TiYGe in P4/nmm, #129
functional: PBE
V/N: 21 Å³ per atom
expt.: volume 20.85 Å³/atom (diffraction)

RbPbF3 in Pnma
functional: HSE06
theoretical VBM–CBM gap: 5.6 eV

PBr$_2$Cl$_{11}$ in C2, #5
functional: r2SCAN+D4
enthalpy of formation: -0.4 eV per atom

PtPoO$_4$ in Pnna, #52
functional: r2SCAN+rVV10
magnetic moment per atom: 0.0 Bohr magnetons per atom

Mn$_2$Na$_3$O$_4$ in C2, #5
functional: r2SCAN
theoretical VBM–CBM gap: 0.7 eV

Pt$_9$Gd in R$\bar{3}$m, #166
functional: PBE
enthalpy of formation: -0.4 eV per atom

Pb$_3$Rb$_2$O$_7$ in C2/m, #12
functional: r2SCAN+rVV10
enthalpy of formation: -1.3 eV per atom

CrScCs$_2$F$_6$ in Fm$\bar{3}$m, #225
functional: r2SCAN+U
ρ: 4.50 g/cm^3
energy relative to competing phases: 165 meV per atom

BC8N in Pm
functional: r2SCAN+rVV10
energy of exfoliation: 22.5 meV Å⁻²
isolated-layer ionization energy IE (work function if metallic): 4.13 eV
2D magnetization M$_{2D}$ of a freestanding layer: 0 μB per nm²
theoretical band gap shift of the free-standing single layer relative to the bulk: 0.00 eV
vacuum potential step across an isolated monolayer: 0.00 eV

CuCsF$_3$ in I4/mcm, #140
functional: r2SCAN+rVV10
V/N: 16 Å³ per atom

ZnPd$_2$Ca$_2$ in Immm, #71
functional: r2SCAN
V/N: 21 Å³ per atom

Ni$_3$Mo$_2$Si in R$\bar{3}$m, #166
functional: r2SCAN
magnetic moment per atom: 0.2 Bohr magnetons per atom

TlMg$_5$ in Cm, #8
functional: r2SCAN
V/N: 23 Å³ per atom

NbBr4 in Fdd2
functional: r2SCAN+D4
magnetic moment per atom: 0.0 Bohr magnetons per atom

BeNi$_2$Si$_2$ in P$\bar{3}$m1, #164
functional: PBE
V/N: 12 Å³ per atom

lutetium nickelate in P2$_1$/c, #14
functional: r2SCAN+U
ρ: 9.10 g/cm^3
energy relative to competing phases: -11 meV per atom

Ni$_3$Co$_2$Ca in P6/mmm, #191
functional: r2SCAN
V/N: 14 Å³ per atom

CuTmSi in P6$_3$/mmc, #194
functional: PBE
V/N: 18 Å³ per atom
expt.: volume 17.69 Å³/atom (diffraction)

MnRbN$_2$ in Fd$\bar{3}$m, #227
functional: r2SCAN+rVV10
V/N: 16 Å³ per atom

LiBe$_2$BO$_3$F$_2$ in C2, #5
functional: r2SCAN
magnetic moment per atom: 0.0 Bohr magnetons per atom

LaNi2Pt3 in P6/mmm
functional: PBE
magnetic moment per atom: 0.0 Bohr magnetons per atom

LuOHCl$_2$ in P2$_1$/m, #11
functional: HSE06
theoretical smallest direct band-gap energy E$_g$,dir: 6.33 eV

Zn$_2$Ba$_5$ON$_4$ in I4/mmm, #139
functional: HSE06
theoretical smallest direct band-gap energy E$_g$,dir: 1.33 eV

CdI2-type magnesium dibromide
functional: vdW-DF3-opt2
ρ: 3.87 g/cm^3
energy relative to competing phases: -840 meV per atom
expt.: density 3.72 g/cm³ (given as specific gravity)

CaBe2As2 in P-3m1
functional: r2SCAN
ρ: 3.92 g/cm^3
energy relative to competing phases: -112 meV per atom
cohesive energy: 3.84 eV per atom

WNa$_4$O$_5$ in P4/n, #85
functional: PBE
magnetic moment per atom: 0.0 Bohr magnetons per atom

Ir$_7$Os$_5$ in R$\bar{3}$, #148, no spin
functional: r2SCAN
bulk modulus K: 401 GPa

LiMn5N4 in P-42m
functional: r2SCAN
ρ: 4.74 g/cm^3
cohesive energy: 4.04 eV per atom
density of states at the Fermi energy: 0.337 per eV per atom

CrNa$_2$Cl$_4$ in P2$_1$/c, #14
functional: r2SCAN+rVV10
largest local moment: 3.42 μB
saturation magnetisation μ_0M_s: 0.00 T
energy of the lowest non-ferromagnetic order relative to the ferromagnetic state: -4 meV per magnetic atom

ReNCl$_2$F$_3$ in P$\bar{1}$, #2
functional: r2SCAN
theoretical smallest direct band-gap energy E$_g$,dir: 0.90 eV

PbCO3 in R3m, gap: HSE06, wavelength: 589, thickness: 500
functional: r2SCAN+rVV10 with independent particles and HSE06's gap, at 589 nm
refractive index at 589 nm (for photon energies below the direct gap): 2.06
optical birefringence at λ = 589 nm (provided ħω is below the direct bandgap): 0.261

CoAgLiF$_6$ in C2/c, #15
functional: r2SCAN
ρ: 4.64 g/cm^3
energy relative to competing phases: 1 meV per atom
cohesive energy: 3.73 eV per atom